cubic ErPtP (F4̄3m) by PBEsol+SOC => mean density of states in a window of roughly ±0.2 eV centred on EF 2.228 states/eV per atom, largest local spin magnetic moment μ_spin 2.543 μ_B, magnitude of the largest atomic orbital magnetic moment 3.289 μ_B
Ag4Cu (I4/mmm) by HSE06 => volume per atom 16.6 Å³/atom
orthorhombic ordered Ba₀.₇₅Ca₀.₂₅Te (Cmmm) by PBEsol+D3(BJ)-ATM => E_f -1.74 eV/atom
SnGe6C (R3m) by PET-OMAD-S (machine-learned potential) => E_f 0.24 eV/atom
Ru2Ni2Co (Immm) by PBEsol => longitudinal sound speed in the polycrystalline material 6.490 km/s, speed of sound (shear waves, polycrystal) 3.527 km/s, Debye temperature (elastic) 518.0 K
VMo (Pm-3m) by r²SCAN => volume per atom 14.3 Å³/atom
tetragonal ordered MgSe₀.₅Te₀.₅ (I4̄2d), (100)-plane biaxial strain: +0.75% by evGW0@PBEsol => calculated direct band gap 3.611 eV
orthorhombic NiGe (Pnma), +1.6% biaxial strain in the (010) plane by MACE-MPA-0 (machine-learned potential) => volume per atom 13.8 Å³/atom [measured: unstrained NiGe (Pnma): volume 13.40 Å³/atom (diffraction)]